According to LDA, Y₂Ni₂SiTe (R3m, no. 160) (biaxial ε∥ = -2%, (0001) plane) has a volume of 18.5 Å³ per atom. According to GGA-PBE, Nb₂S₅ (C2/m, no. 12) has a mean distance from the S site to its first shell of neighbours of 2.329 Å. According to PBE+D3(BJ), Mo₃ReS₄Se₄ (P3m1, no. 156) ((0001) biaxial strain, ε∥ = -2.25%, ε⊥ = 0) has a mean distance to the nearest neighbour of 2.440 Å, a shortest distance from Se to its first shell of neighbours of 2.504 Å and a longest distance from Se to its first shell of neighbours of 2.512 Å. At the GGA-PBE level, Sn₄CuAu₃ (P-3m1, no. 164) (biaxial ε∥ = -1%, (0001) plane) shows a strain normal to the (0001) plane of 0.682 %. At the PW91 level, Pb2SbCl (P4/mmm) (remark: doubtful) shows a mean Fermi velocity of 6.142 10⁵ m/s. According to PET-OMAD-S (machine-learned potential), Cs₆OBr₄ (R-3c, no. 167) has a volume of 41.3 Å³ per atom. According to LDA, Ba2YNbO6 (Fm-3m) (+0.75% biaxial strain in the (001) plane) has a calculated smallest direct gap of 2.744 eV. Experimentally, unstrained Ba2YNbO6 (Fm-3m) has a band gap of 3.8 eV (powder, diffuse reflectance). At the r²SCAN level, Zn₃S₂Se (I-4m2, no. 119) (biaxial ε∥ = -1.5%, (001) plane) shows a strain normal to the (001) plane of 1.695 %. According to LDA, SbVTe4 (P-6m2) has a net magnetic moment of 0.11 μB per atom. At the SevenNet-0 (machine-learned potential) level, Fe₂Co₂Ni (R3m, no. 160) (biaxial ε∥ = -4.5%, (0001) plane) shows an energy relative to the unstrained cell of -46.98 meV/atom and a mean in-plane stress, positive in tension of -1.897 GPa. According to GGA-PBE, ordered SnSe₀.₇₅S₀.₂₅ (Pm-3m, no. 221) (constrained to the Pb₄Se₃S lattice) has a mean distance to the nearest neighbour of 3.086 Å and a mean distance from the Sn site to its 6 nearest neighbours of 3.086 Å. At the GGA-PBE level, TaNbAsP (Imm2) (+2% biaxial strain in the (001) plane) shows a longest distance from As to its first shell of neighbours of 2.644 Å and a strain normal to the (001) plane of -1.793 %. According to GGA-PBE, cubic cadmium sulfide (F-43m, no. 216) has a volume of 26.0 Å³ per atom. Measurements on CdS (F-43m) find a volume of 24.81 Å³/atom (diffraction). According to GGA-PBEsol, Ba3RhNbO7 (I4mm) (+1.2% biaxial strain in the (100) plane) (remark: doubtful) has a density of states within about 0.4 eV of the Fermi level of 0.225 states/eV per atom. According to MACE-MPA-0 (machine-learned potential), a 2D slab of HfSeTe (remark: without LO-TO splitting) has a highest zone-center phonon frequency of 196 cm⁻¹. At the HSE06@PBE level, a 2D slab of ordered W₀.₇₅Mo₀.₂₅S₂ shows a calculated band gap of 2.39 eV.